First-principles data

Formula & Space group & System & Method & Remark & Calculated E$_{gap}$ [eV] & measured \\
\hline
Na$_3$Sn$_2$ClF$_6$ & #167 & on the r2SCAN structure & PBE0 & - & 4.93 & optical gap = 3.88 eV (UV-vis-NIR diffuse reflectance edge) \\
monoclinic CuMnO$_2$ & - & on the r2SCAN+U structure & LC-ωPBE & - & 7.07 & - \\
iridarsenite (iridium diarsenide) & - & - & HSE06+D3 & - & 1.47 & optical gap = 1.0 eV (300 K, direct, approximate) \\
Cs$_5$P$_5$Se$_{12}$ & #81 & on the r2SCAN+rVV10 structure & DD-r2SCANH with r2SCAN's spin-orbit coupling & - & 2.80 & optical gap = 2.17 eV (approximate, absorption edge) \\
Os2Si3 & Pbcn & - & B3LYP & - & 1.82 & band gap = 2.3 eV (Ru2Si3 type, orthorhombic, 300 K, direct) \\
YNiSb & F-43m & on the r2SCAN structure & r2SCAN0 & - & 1.11 & - \\
LiAl(PO4)(OH) & P-1 & - & r2SCAN+rVV10 & - & 6.74 & - \\
rocksalt manganous sulfide & - & - & PBE+D3 & D3 may have made this false & 0.48 & - \\